- NiP2Zr in P4/nmm: SevenNet-0 (machine-learned potential) cell volume per atom 14.7 A^3/atom
- Si7Sn in Pm, (100)-plane biaxial strain: +1.5%: PBE frequency of the lowest Γ-point optical mode (negative values denote imaginary frequencies) 50.93 1/cm
- CaClMgP in R3m: PBE0@PBE calculated lowest direct bandgap 3.353 eV
- Rb5CuSe3 in P-62m: PBEsol (remark: doubtful) direction-averaged hole mass mh (harmonic mean) 2.719 m0
- CaMgS2 in R-3m, on the lattice of SrMgS2: HSE06@PBE calculated lowest direct bandgap 4.239 eV
- AgDyS2 in R-3m: PET-OMat-S (machine-learned potential) cell volume per atom 21.6 A^3/atom
- wurtzite aluminium antimonide: PBEsol (remark: without LO-TO splitting) maximum zone-center phonon frequency (no LO-TO splitting) 319 1/cm; vs experiment: AlSb (F-43m): highest zone-centre phonon = 319 cm⁻¹ (infrared reststrahlen reflectivity)
- Ge3N8Si3 in C2: GLLB-SC calculated Eg 4.70 eV
- cubic double perovskite GaO6SbSr2, (110)-plane biaxial strain: -1%: HSE06@PBE calculated Eg 2.96 eV; vs experiment: unstrained GaO6SbSr2 (B-site ordered tetragonal double perovskite, I4/m): band gap = 3.83 eV (powder, 300 K, diffuse reflectance)
- EuIn2Si2 in P4mm, +2.4% uniaxial strain along [001]: WC largest atomic spin magnetic moment 6.762 μ_B
- LaB6 in Pm-3m, -1% biaxial strain in the (111) plane: PET-MAD-S 1.6 (machine-learned potential) total energy per atom referenced to zero strain 1.508 meV per atom, average in-plane stress (tensile positive) -2.423 GPa
- InLi in Pm-3m: r2SCAN formation enthalpy -0.36 eV/atom
- Cd2MgO3 in Cmc21, at the lattice parameters of MgZn2O3: PBE mean distance to the closest neighbouring atom 1.979 angstrom, mean bond length between the Cd site and its 4 nearest neighbours 2.170 angstrom
- Mg2Hg3S5 in Imm2: SevenNet-l3i5 (machine-learned potential) frequency of the lowest Γ-point optical mode (negative values denote imaginary frequencies) 25.71 1/cm
- Mn3Fe4Co in C2/m, +2% uniaxial strain along [100]: LDA calculated Eg 0.00 eV
- C7Nb4Ta3 in C2/m: MACE-MPA-0 (machine-learned potential) (remark: without LO-TO splitting) maximum zone-center phonon frequency (no LO-TO splitting) 640 1/cm
- GeSi7 in P-43m, (001)-plane biaxial strain: -2.25%: GFN1-xTB (tight binding) total energy per atom referenced to zero strain 9.559 meV per atom, average in-plane stress (tensile positive) -3.131 GPa
- MoN2Nb in P-3m1: PBEsol DOS near EF (about ±0.2 eV) 0.407 states/eV per atom, Fermi-surface average of vF 5.940 10⁵ m/s
- copper(I) chromite in C2/m, (001)-plane biaxial strain: -1%: mBJ (remark: doubtful) me* 1.77 m0
- CoLa2NiS6 in R-3: PBE formation enthalpy -1.14 eV/atom
- trigonal K3NaO8Se2, uniaxial [1-100] strain of +1.5%: PBEsol me* 0.55 m0
- CoPtRuSi6 in Imm2: PBEsol DOS near EF (about ±0.2 eV) 0.213 states/eV per atom
- α-trisilicon tetranitride in P31c, (0001)-plane biaxial strain: -1%: PBE (remark: doubtful) direction-averaged hole mass mh (harmonic mean) 1.485 m0
- CoFe2Pd in P4/mmm: PBE DOS near EF (about ±0.2 eV) 0.745 states/eV per atom, Fermi-surface average of vF 3.319 10⁵ m/s, spin polarization P close to the Fermi level -61.77 %, largest atomic spin magnetic moment 2.823 μ_B